Calculated properties

Crystal  Symmetry  System  Theory  Computed Eg [eV]  lab value
HfSi3O8  C2/m  -  HSE06@PBE  5.51  -
barium strontium titanium oxide (BaSrTi2O6)  Amm2  -  DFT-HSE06  3.26  Ba0.5Sr0.5TiO3 (alloy, Pm-3m): optical gap = 3.2 eV (film, spin-coated at 8000 rpm on Si, annealed at 850 C, Tauc plot from reflectance)
cubic K2PtBr6  -  -  HSE06@PBE  1.84  -
wurtzite CdS  -  -  DFT-PBE  1.07  band gap = 2.42 eV (hexagonal)
cesium lithium chromium oxide (CsLiCrO4)  F-43m  under biaxial strain of +1.5% in the (111) plane  HSEsol  4.12  -
tetragonal CsAuBr3 perovskite  -  -  r²SCAN+D4  0.67  band gap = 1.6 eV (optical measurement)
tantalum niobium vanadium oxide (TaNb2VO10)  Pm  ε = +1.5% along [100], all other strain components zero  MS2  1.93  -
CaHgOS  P63mc  +1.6% biaxial strain in the (0001) plane  HSE06@PBE  1.80  -
strontium aluminum niobium oxide (Sr2AlNbO6)  P4/mmm  -  DFT-PBE  0.52  -
BC8 C  -  -  rSCAN  2.71  C (diamond, Fd-3m): band gap = 5.5 eV
4H-ZnSe  P6_3mc  -  DFT-PBEsol  1.25  ZnSe (F-43m): band gap = 2.69 eV (bulk, UV-Vis absorption)
rock salt MgSe  Fm-3m  ε_[110] = -0.75%, uniaxial  DFT-r2SCAN  2.44  unstrained MgSe (zinc blende, F-43m): band gap = 4.05 eV (300 K)
HgMg2STe2  P3m1  -  DFT-HSE06  0.98  -
yttrium aluminum nitride (YAlN2)  I4_1/amd  -  HSE06@PBE  2.30  -
SnMoSe3Te  P3m1  -  DFT-r2SCAN  0.00  -
SnGe7Si2  R3m  -  revTPSS  0.00  -